Computed values

VGeO4 (I41md) was studied in DFT-PBEsol, where its largest spin moment on one atom equals 0.988 μB.

Within DFT-PBE, TiNiAl2 (Fm-3m) (remark: doubtful) is found to have a largest spin moment on one atom of 0.820 μB.

Within rSCAN, MgFeF4 (Cmmm) (-1.5% uniaxial strain along [001]) is found to have a largest spin moment on one atom of 3.728 μB and a uniaxial stress, positive in tension of -2.058 GPa.

Within DFT-PBEsol, westerveldite (iron monoarsenide) is found to have a largest spin moment on one atom of 0.908 μB. Measurements on it find an ordered moment of 0.5 μB (MnP type, for Fe, double-helical magnetic order).

ZrVCN (P4/mmm) (constrained to the ZrNbCN lattice) was studied in DFT-PBEsol (remark: doubtful), where its largest spin moment on one atom equals 0.534 μB.

Within DFT-PBEsol, Cd2MoSiO6 (Fm-3m) (remark: doubtful) is found to have a largest spin moment on one atom of 0.776 μB.

Within PBE+U, Ca2Ag3VO6 (Fddd) is found to have a largest spin moment on one atom of 0.000 μB.

Li3Cd2VO6 (C2/m) was studied in PBE+U, where its largest spin moment on one atom equals 0.000 μB.

Within DFT-HSE06, Mn4O5 (Cmcm) (remark: not the ground state) is found to have a largest spin moment on one atom of 4.199 μB.

Within DFT-PBE, Ce2Pt2CdPb (Cm) is found to have a largest spin moment on one atom of 0.651 μB.

Within LDA+U, ordered Cd0.5Zn0.5Mn2O4 (F222) (under biaxial strain of +1.5% in the (001) plane) is found to have a largest spin moment on one atom of 3.802 μB.

CaMgCrO4 (Fmm2) was studied in DFT-PBE (remark: not the ground state), where its largest spin moment on one atom equals 1.686 μB.

CdMnSeTe (Cm) (under biaxial strain of -1.5% in the (001) plane) was studied in DFT (LDA), where its largest spin moment on one atom equals 4.729 μB.

Co2SnPO7 (Cm) was studied in DFT-r2SCAN, where its largest spin moment on one atom equals 2.910 μB.

Within DFT-r2SCAN, nickel tungsten oxide (NiWO4) (P2/c) (+3% [100] uniaxial strain, lateral dimensions fixed) (remark: not the ground state) is found to have a largest spin moment on one atom of 1.662 μB, an energy relative to the unstrained cell of 7.013 meV/atom and a uniaxial stress, positive in tension of 6.942 GPa. In experiments on unstrained NiWO4 (P2/c), the ordered moment is 2.25 μB (single crystal, for Ni, single-crystal neutron diffraction).

EuAgSi2 (I41/amd) was studied in PBE+U, where its largest spin moment on one atom equals 6.700 μB.

CoO (I-4m2) was studied in LDA+U, where its largest spin moment on one atom equals 2.562 μB. In the lab, CoO (Fm-3m) shows an ordered moment of 3.864 μB (for Co, 100 K, neutron powder diffraction).

Within PBE+U, CoSeO4F (C2/c) is found to have a largest spin moment on one atom of 3.130 μB.

InTiF4 (P-43m) was studied in LAK, where its largest spin moment on one atom equals 0.900 μB.

MoMnO4 (Cmmm) was studied in DFT-r2SCAN, where its largest spin moment on one atom equals 3.759 μB.

Within PBE+U, Cs4MnCu3F12 (Im-3m) is found to have a largest spin moment on one atom of 4.510 μB.

CaMnS3 (P63mc) was studied in DFT (LDA), where its largest spin moment on one atom equals 2.632 μB.

Within DFT-r2SCAN, CaV2F10 (C2) is found to have a largest spin moment on one atom of 0.960 μB.

Within MS2, Hf3Co3Ge2Si (P-62m) (remark: doubtful) is found to have a largest spin moment on one atom of 1.043 μB.